Simulation summary

With PBE, we obtain for a Nb atom occupying a Zr lattice site in B1 zirconium mononitride (6.25% Nb doping) an a-axis lattice constant of 4.585 Å, an average nearest-neighbor distance at the 6-coordinate dopant site of 2.299 Å and a ΔV_atom/V_atom of -0.731 %.

Calculations on GeSi4C4Sn (R3m) with r2SCAN yield an a-axis lattice constant of 3.281 Å and a c-axis lattice parameter of 42.19 Å.

Calculations on PbPd2Lu2 (P4/mbm) with r2SCAN yield an a-axis lattice constant of 7.716 Å and a c-axis lattice parameter of 3.595 Å. Experiment gives it a = 7.693, c = 3.56 Å (diffraction).

Calculations on α-titanium(III) chloride with rev-vdW-DF2 yield an a-axis lattice constant of 5.952 Å and a c-axis lattice parameter of 17.43 Å. In experiments on TiCl3 (R-3), a = 6.13, c = 17.54 Å (DO5).